DFT results

Task: estimate the r²SCAN result for monoclinic lanthanum tantalate.
Answer: smallest first-neighbour distance of oxygen 1.922 Å and maximum first-shell bond length around oxygen 2.045 Å

Task: estimate the PET-OMat-S (machine-learned potential) result for tetragonal Re2MoO9 [P4/mmm] ((110) plane strained biaxially by +3%).
Answer: mean atomic volume 14.2 Å³ per atom

Task: estimate the LDA result for cubic Au (gold) [Fm-3m].
Answer: mean atomic volume 16.6 Å³ per atom
When Au (Fm-3m) is measured, the volume is 16.96 Å³/atom (diffraction).

Task: estimate the PBE+D3(BJ) result for MoNbS3Se [P-6m2] (remark: doubtful: the average over energy may be far from the value at the Fermi level itself, and can even change the other way).
Answer: density of states within about 0.4 eV of the Fermi energy 0.369 states/eV per atom

Q: What does PBE give for rhombohedral YAlO3 (yttrium orthoaluminate) [R32]?
A: The G_Hill is 73.43 GPa, the Hill-averaged Young's modulus is 192.7 GPa, the elastic modulus C11 is 302.5 GPa, the elastic modulus C12 is 145.2 GPa and the elastic modulus C13 is 111.7 GPa.

Q: What does SevenNet-l3i5+D3(BJ) (machine-learned potential) give for BCT-zinc oxide?
A: The incompressibility is 123 GPa.
Measurements on ZnO (wurtzite, P63mc) find a bulk modulus of 142.4 GPa.

Q: What does PET-OMat-S+D3(BJ) (machine-learned potential) give for trigonal Sn2PtS5Se [P3m1] (uniaxially strained by +0.5% along [0001])?
A: The mean atomic volume is 21.2 Å³ per atom.

Task: estimate the MACE-MPA-0 (machine-learned potential) result for monoclinic BaSrTi2O6 (BST50) [Pm] ((100) plane strained biaxially by +0.8%).
Answer: energy relative to the unstrained structure 0.870 meV per atom and mean biaxial stress (tension positive) 1.295 GPa